Simulation summary

Calculations on TaSbO5 [Pm] with GW (G₀W₀@PBE) yield a computed direct band gap of 3.336 eV. With r²SCAN, we obtain for AgCrS2 (silver chromium disulfide) [No. 164] a largest local magnetic moment (spin contribution) of 2.877 μ_B. Experiment gives AgCrS2 (R3m) an ordered moment of 2.66 μB (for Cr, at 1.5 K, by neutron diffraction, on a powder). Calculations on SiGe [No. 166] with PBE+D3 (remark: without LO-TO splitting) yield a highest Γ-point phonon frequency of 466 cm-1. Experiment gives Si0.5Ge0.5 (diamond-type random alloy, Fd-3m) a highest zone-centre phonon of 490 cm⁻¹ (film, 300 K, Raman scattering). Calculations on In5AlN6 [R3] (-2.4% biaxial strain in the (0001) plane) with GGA-PBE yield a computed direct band gap of 0.165 eV.